Relaxed structures from a DFT study of Mn on As's site in As2Te3 (C2/m)

They can include metastable forms and reference structures, such as a clean host or a free molecule. Learned potentials proposed many of the starting structures, and made any amorphous part.

A periodic cell (As19MnTe30, charge -1, net moment 5 μB), relaxed in HSE06:
50
Lattice="-0.8559 0 9.9521 7.3066 -10.0542 0.0239 7.3066 10.0542 0.0239" pbc="T T T"
Te 5.416 -2.033 0.291
Te 5.416 2.033 0.293
Te 5.386 -6.078 0.358
Te 5.384 6.078 0.361
Te 12.675 0 0.46
As 10.172 -3.953 1.441
As 2.923 -2.013 1.396
As 10.169 0.001 1.383
As 2.924 2.013 1.398
As 10.175 3.953 1.437
Te 7.369 0.001 2.575
Te 7.495 -4.081 2.721
Te 7.496 4.08 2.721
Te 7.644 -8.035 2.958
Te 7.645 8.031 2.956
Te 3.773 -4.12 3.42
Te 10.822 -1.963 3.407
Te 3.839 -0.002 3.401
Te 10.825 1.961 3.404
Te 3.772 4.117 3.419
As 8.325 -1.986 4.115
As 8.328 1.986 4.115
As 8.654 -6.03 4.372
As 1.422 -0.002 4.387
As 8.654 6.024 4.37
As 5.038 -2.048 5.541
As 5.037 2.051 5.541
As 5.246 -6.043 5.763
As 5.246 6.043 5.767
As 12.732 -0.003 5.873
Te 2.639 -2.064 6.562
Te 10.249 -0.002 6.598
Te 2.637 2.062 6.561
Te 10.114 -3.943 6.665
Te 10.115 3.94 6.663
Te 5.969 0.001 7.029
Te 6.206 -3.976 7.112
Te 6.204 3.974 7.114
Te 6.31 -8.016 7.323
Te 6.312 8.013 7.326
Mn 3.529 0 8.484
As 3.641 -4.086 8.645
As 10.903 -1.984 8.583
As 10.905 1.982 8.579
As 3.638 4.088 8.649
Te 8.395 -2.012 9.588
Te 8.396 2.009 9.587
Te 8.422 -6.048 9.69
Te 8.424 6.044 9.686
Te 1.048 -0.002 9.808

A periodic cell (As19MnTe30, charge -1, net moment 5 μB), relaxed in DD-RSH-CAM:
50
Lattice="-0.8559 0 9.9521 7.3066 -10.0542 0.0239 7.3066 10.0542 0.0239" pbc="T T T"
Te 5.444 -2.044 0.327
Te 5.443 2.045 0.328
Te 5.397 -6.086 0.358
Te 5.395 6.086 0.36
Te 12.673 0 0.464
As 10.167 -3.972 1.43
As 2.922 -2.015 1.424
As 10.142 0 1.387
As 2.923 2.013 1.424
As 10.171 3.971 1.428
Te 7.367 0.001 2.581
Te 7.486 -4.102 2.718
Te 7.486 4.1 2.718
Te 7.634 -8.033 2.941
Te 7.635 8.029 2.94
Te 3.772 -4.113 3.408
Te 10.833 -1.975 3.416
Te 3.836 -0.003 3.401
Te 10.837 1.972 3.414
Te 3.77 4.11 3.408
As 8.326 -2.001 4.12
As 8.33 2.001 4.12
As 8.645 -6.03 4.381
As 1.398 -0.002 4.37
As 8.645 6.024 4.38
As 5.06 -2.057 5.544
As 5.057 2.06 5.542
As 5.251 -6.036 5.764
As 5.25 6.037 5.766
As 12.709 -0.002 5.856
Te 2.645 -2.06 6.569
Te 10.215 -0.002 6.585
Te 2.642 2.058 6.567
Te 10.106 -3.961 6.661
Te 10.109 3.958 6.661
Te 6.045 0.001 6.98
Te 6.222 -3.968 7.13
Te 6.218 3.967 7.131
Te 6.311 -8.019 7.313
Te 6.312 8.015 7.315
Mn 3.563 0.001 8.499
As 3.638 -4.08 8.624
As 10.904 -1.98 8.59
As 10.905 1.979 8.587
As 3.634 4.082 8.627
Te 8.374 -2.008 9.589
Te 8.373 2.006 9.588
Te 8.403 -6.053 9.674
Te 8.407 6.048 9.671
Te 1.031 -0.002 9.814
